PBEsol run on AlTa2Nb4 (C2/m) finished: ΔE_f = -0.05 eV atom⁻¹
AM05 run on NbMoPtAl5 (Pmm2, no. 25) finished: density of states within about 0.2 eV of the Fermi energy = 0.434 states/eV per atom
mBJ run on Sr3As2O8 (R-3m, no. 166), lattice parameters set to Sr3Nb2O8 values finished: average electron effective mass = 0.49 m_0
r²SCAN run on Hf2NbSb (P4/mmm, no. 123) finished: unit-cell edge length a = 3.632 Å, cell parameter along the c axis = 6.234 Å, ρ = 11.54 g/cc, average nearest-neighbor distance = 2.995 Å
PBEsol run on NpPt (Cmcm, no. 63), biaxially strained by +3% in the (001) plane finished: density of states within about 0.2 eV of the Fermi energy = 3.972 states/eV per atom, mean magnitude of the group velocity on the Fermi surface = 0.980 10⁵ m/s, spin polarization near the Fermi level = 84.89 %, maximum local spin moment = 3.414 Bohr magnetons, direction-averaged in-plane stress σ_ip (positive for tension) = 2.506 GPa
LDA run on GeS2 (I-42d, no. 122) (remark: doubtful: it relaxed to a cell whose proportions differ from the given one's by over 8%) finished: volume per atom = 21.7 Å³ per atom; vs measured: volume = 22.88 Å³/atom (diffraction)
vdW-DF-C09 run on Ru2NiCu5 (P3m1, no. 156) (remark: doubtful: it includes the strain energy of another functional's geometry) finished: ΔE_f = 0.17 eV atom⁻¹
LDA run on 4Hb-TaS2 (P63/mmc, no. 194), -3% uniaxial strain parallel to [1-100] finished: density of states within about 0.4 eV of the Fermi energy = 0.510 states/eV per atom
v2-sregTM run on Nb2IrAl5 (C2/m, no. 12) finished: density of states within about 0.2 eV of the Fermi energy = 0.550 states/eV per atom
mBEEF run on Mg3HgTeSe3 (Ima2) finished: ΔE_f = -1.02 eV atom⁻¹
HSEsol run on MnReB8 (P2/m, no. 10) finished: net spin moment = 0.09 μ_B/atom
WC run on γ-Ti3O5 finished: density of states within about 0.4 eV of the Fermi energy = 0.720 states/eV per atom